Task: estimate the MACE-MPA-0 (machine-learned potential) result for a two-dimensional structure of SnBiAuTe4.
Answer: formation energy -0.2 eV per atom

Task: estimate the AM05 result for Pb2ZrSnO6 (space group P4/mmm).
Answer: electron effective mass 0.31 m₀

Q: What does DFT-r2SCAN give for Sr2TiNbO6 (space group P4/mmm, no. 123) (with the lattice vectors of Sr2ZrNbO6)?
A: The density of states within about 0.2 eV of the Fermi energy is 0.238 states/eV per atom.

Task: estimate the DFT-PBEsol result for AlGa3N4 (space group P3m1).
Answer: theoretical lowest direct bandgap 2.283 eV
As measured, AlGa3N4 (alloy, P63mc) has a band gap of 3.95 eV (film, 106 nm, 300 K, spectroscopic ellipsometry).

Task: estimate the GFN1-xTB (tight binding) result for Ge2Si (space group Pmn2_1, no. 31) ([001] axis strained uniaxially by -3%).
Answer: strain energy 4.796 meV atom⁻¹ and σ (uniaxial, tension positive) -2.076 GPa

Task: estimate the DFT-PBE result for ordered In0.75Ga0.25Te (space group I-42m, no. 121).
Answer: average volume per atom 32 Å^3/atom

Task: estimate the DFT-PBE result for ε-In2S3 (+2.4% equibiaxial strain in (0001)).
Answer: lowest optical phonon frequency at Γ (imaginary shown as negative) 59.41 cm^-1

Q: What does DFT-PBE give for Co2NiSi6 (space group Fmmm)?
A: The unit-cell edge length a is 5.367 Å, the cell length b is 5.369 Å, the cell length c is 16.15 Å, the volumetric mass density is 4.924 g/cm³ and the average nearest-neighbor distance ⟨dNN⟩ is 2.314 Å.